{"compound": "cubic CGe₃Si₄", "space_group": "No. 215", "system": "Al on the Si site (Al_Si), x_Al = 25%", "method": "DFT (PBEsol)", "cell parameter a [Å]": 5.261, "mean dopant–nearest-neighbour distance [Å]": 2.036, "volumetric strain based on volume per atom [%]": 1.411}
{"compound": "4H-silicon carbide", "space_group": "No. 186", "system": "(10-10) slab, H-capped slab of thickness 5.3 Å", "method": "DFT-LDA", "surface energy γ relative to the bulk crystal and gas-phase H₂ [J m⁻²]": -0.294}
{"compound": "orthorhombic CLi", "space_group": "No. 71", "system": "(010) slab, film thickness 16.9 Å", "method": "DFT (PBEsol)", "valence band maximum below the vacuum level [eV]": 6.2}
{"compound": "monoclinic Cd₂HgMg₂Se₄Te", "space_group": "No. 5", "system": "(100) slab, film thickness 19.4 Å", "method": "r2SCAN meta-GGA", "average nearest-neighbor distance [Å]": 2.567, "vertical distance between the film's topmost and bottommost nuclei [Å]": 19.17}
{"compound": "wurtzite magnesium telluride", "system": "neutral H in an interstitial position (Hᵢ), 36 atoms per supercell", "method": "DFT (PBEsol)", "remark": "doubtful", "net spin magnetisation per cell [μ_B]": 0.009, "largest single-site spin moment (m_max) [μ_B]": 0.001}
{"compound": "tetragonal Ni₂Pd", "space_group": "No. 139", "method": "MEAM (force field)", "shear modulus (VRH average) [GPa]": 73.71, "E_VRH [GPa]": 195.4, "elastic stiffness coefficient c11 [GPa]": 309.9, "elastic stiffness coefficient c12 [GPa]": 108.0, "elastic stiffness coefficient c13 [GPa]": 154.8, "elastic stiffness coefficient c33 [GPa]": 230.8}
{"compound": "trigonal CrSe₂Ti", "space_group": "No. 164", "system": "(11-20) slab, film thickness 7.1 Å", "method": "DFT-LDA", "remark": "doubtful: it includes the strain energy of another functional's geometry", "surface energy per unit area [J m⁻²]": 1.0}
{"compound": "rhombohedral Al₂AsGa₃P₄", "space_group": "No. 160", "method": "HSE06 hybrid DFT", "theoretical VBM–CBM gap [eV]": 2.0}
{"compound": "LaTiSi2", "space_group": "Pmc21", "system": "Nb substituting for Ti, 25% Nb", "method": "RPBE", "density of states within about 0.4 eV of the Fermi energy [states/eV per atom]": 0.747}
{"compound": "tetragonal gallium orthophosphate", "space_group": "No. 82", "method": "PBE0@PBE", "theoretical min. direct gap [eV]": 7.786, "experiment": "GaPO4 (P3121): band gap 7.1 eV"}
{"compound": "SnSi2CGe2", "space_group": "P3m1", "method": "PET-OMat-S (machine-learned potential)", "V/N [Å3/atom]": 20}
{"compound": "orthorhombic CoFe₂Ni", "space_group": "No. 47", "method": "DFT (PBE)", "V/N [Å3/atom]": 11}
{"compound": "tetragonal CaTiO3", "space_group": "I4/mcm", "method": "PET-OMAD-S+D3(BJ) (machine-learned potential)", "V/N [Å3/atom]": 11, "experiment": "volume 11.76 Å³/atom (298 K, diffraction)"}
{"compound": "CoFe", "system": "(110) film, about 8 Å thick", "method": "r2SCAN meta-GGA", "work function [eV]": 4.9}
{"compound": "In2CTe", "space_group": "R3m", "method": "DFT (PBEsol)", "cell parameter a [Å]": 3.943, "unit-cell edge length c [Å]": 21.67, "mass density [g/cm³]": 6.304, "average nearest-neighbor distance [Å]": 2.359, "minimum nearest-neighbour distance [Å]": 2.170}
{"compound": "L10 AuCu", "space_group": "P4/mmm", "method": "EAM (force field)", "V/N [Å3/atom]": 14, "experiment": "volume 14.39 Å³/atom (diffraction)"}